tetragonal Na2MgF4 [I4/mmm, No. 139]; PBE+D3(BJ); conduction-band effective mass: 0.57 mₑ
FeB-type TiSi [Pnma], -1.2% biaxial strain in the (100) plane; DFT (PBE); V/N: 15 Å^3/atom
akimotoite (magnesium metasilicate) [R-3, No. 148]; PET-OMat-S+D3(BJ) (machine-learned potential); V/N: 9 Å^3/atom; vs experimental value: volume 8.75 Å³/atom (diffraction)
L12 FeNi3 [Pm-3m]; AM05; V/N: 11 Å^3/atom; vs experimental value: volume 11.14 Å³/atom (diffraction)